Calculated properties

Calculations on MgTe with 45% ZnTe, doped with 10^15.8 cm⁻³ Li, grown at 700 °C with anion share 1 with our DFT code (r²SCAN) yield a log10 of the holes per cm³ of 17.22, a log10 of the compensating charge per cm³ of 13.34 and a supersaturation of -1.16 eV. Measurements on BaHo2PdO5 (P4/mbm) find a volume of 13.84 Å³/atom (diffraction). With r2SCAN, we obtain for BaHo2PdO5 (P4/mbm) a volume of 13.6 Å³ per atom. With our DFT code (r²SCAN), we obtain for 4H-SiC grown at T = 2200 °C with anion share 0.8 and doped with Al to 10^20.2 cm^-3 (remark: in holes, at the solubility limit) a log10 of the doping limit per cm³ of 20.62. With r2SCAN, we obtain for CaTc3Co3P4 (P-6m2) a density of 7.38 g/cm³, an energy above competing phases of 26 meV/atom, a cohesive energy of 5.08 eV/atom and a states at Fermi level of 0.36 per eV per atom. With B3LYP-D3(BJ) saddle energies with OrbMol vibrations in transition-state theory and a hole-coating simulation, we obtain for GeMe(OMe)2(NHMe), 200 °C a log10 of the exposure that coats the hole, in Pa·s of 2.15. With r²SCAN+rVV10, we obtain for KSiHS (Pnma) a formation energy of -0.72 eV per atom. With r²SCAN+rVV10, we obtain for Nb3BS (Cmcm) a density of 7.19 g/cm³, an energy above competing phases of 65 meV/atom, a cohesive energy of 6.72 eV/atom and a states at Fermi level of 0.40 per eV per atom. With HSE06, we obtain for BiIn11Ge12O42 (P-3m1) a calculated band gap of 2.54 eV. Calculations on Fe2TlP2 (I4/mmm) with r2SCAN yield a net magnetic moment of 0.00 μB per atom. Calculations on pure-silica chabazite (SiO2) (R-3m) with r2SCAN yield a net magnetic moment of 0.00 μB per atom. Calculations on ThBeP2 (I-42d) with r²SCAN+rVV10 yield a density of 6.69 g/cm³, an energy above competing phases of 218 meV/atom, a cohesive energy of 5.21 eV/atom and a states at Fermi level of 0.24 per eV per atom. With our DFT code (PBE, five facets), we obtain for Pd3Ti (AuCu3 prototype, titanium richness 0.5) a mean surface energy of 1.55 J/m² and a mean surface stress of 1.06 N/m. Experiment gives YbHCl (P4/nmm) a density of 6.875 g/cm³ (PbFCl type (matlockite), single crystal, X-ray density, single-crystal X-ray diffraction). Calculations on YbHCl (P4/nmm) with r2SCAN yield a density of 7.17 g/cm³, an energy above competing phases of -28 meV/atom and a cohesive energy of 3.58 eV/atom. Calculations on CaPt3O4 (Pm-3n) with r²SCAN+rVV10 yield a formation energy of -1.27 eV per atom. Calculations on magnesium chloride bromide (MgBrCl) (P-3m1) with a fit to the RPA's screening (on r²SCAN's bands) yield an inverse range of the screening of 1.24 Å⁻¹. With VASP (PBEsol with hybrid band edges), we obtain for the 4H polytype of SiC containing 10^18.8 Al atoms/cm³ and 10^19.8 Ge atoms/cm³ as dopants after growth at 2200 °C with anion share 1 (remark: in holes, at the solubility limit) a log10 of the doping limit per cm³ of 18.09. Calculations on Pd4Sn (I4/m) with r2SCAN yield a volume of 15.8 Å³ per atom. With PBEsol, we obtain for 10 µm of 4H-Ga3InN4, doped to 1e16 cm⁻³ an energy above the binaries of 63.5 meV per atom. Calculations on MgNi2 (P63/mmc) with r2SCAN yield a volume of 12.8 Å³ per atom. With r2SCAN, we obtain for Zr4Al3 (P6/mmm) a volume of 19.8 Å³ per atom. With r2SCAN, we obtain for Tb3Al6C6H2 (R-3m) (remark: 4f levels left out) a calculated band gap of 0.00 eV. With VASP (PBEsol with hybrid band edges), we obtain for zinc-doped silicon with a dopant concentration of 10^16.9 cm⁻³, grown at 1100 °C under a hydrogen partial pressure of 10^−2 bar and subsequently annealed at 675 °C (remark: in holes, at the solubility limit) a log10 of the doping limit per cm³ of 16.57. With VASP (PBEsol with hybrid band edges), we obtain for WS2 with 10% WSe2, doped with 10^20.6 cm⁻³ Nb, grown at 1100 °C with anion share 0.6 (remark: an upper limit) a log10 of the compensating charge per cm³ of 12. In experiments on Y2WO6 (P212121), the volume is 13.01 Å³/atom (diffraction). With r2SCAN, we obtain for Y2WO6 (Ccce) a volume of 12.9 Å³ per atom. With r²SCAN+rVV10, we obtain for TlScS2 (P-3m1) a net magnetic moment of 0.00 μB per atom. Calculations on the (11-21) surface of La3Mg3Ni2Zn (P-62m) (no spin) with r2SCAN yield a surface energy of 0.91 J/m². With r²SCAN+rVV10, we obtain for LaAuSn (P63mc) a volume of 25.9 Å³ per atom. With r²SCAN+rVV10, we obtain for ScZrTe4 (P2/m) a formation energy of -1.08 eV per atom. When CdSiAs2 (I-42d) is measured, the formation enthalpy is -74.5 kJ/mol. With r2SCAN, we obtain for chalcopyrite CdSiAs2 (I-42d) a formation energy of -0.20 eV per atom. With VASP (PBEsol with hybrid band edges), we obtain for CuAlO2 doped with magnesium (10^20.7 atoms/cm³) and silver (10^17.4 atoms/cm³) and grown in 10^−0.5 bar of hydrogen at 1100 °C, copper share 1 and anion share 0.7 (remark: hydrogen from H2 or its compound with the anion, whichever gives it the lower chemical potential) a supersaturation of -0.0778 eV. With the learned potential PET-OMat (on structures that it relaxed and DFT didn't), we obtain for dilithium cuprate (Li2CuO2) (Immm) (ion: Li, by: vacancy) a migration barrier for Li by vacancies, by a learned potential of 0.42 eV and a migration barrier for Li by vacancies in all three directions, by a learned potential of 0.96 eV. Calculations on Te on I's site in RaAcI5 (P21/m) with r²SCAN+rVV10, against HSE06's band edges yield a defect's donor level, below the conduction-band bottom of 2.56 eV, a dopant acceptor level above the valence-band top of 1.06 eV and a defect's deepest level, from the nearer band edge of 1.06 eV.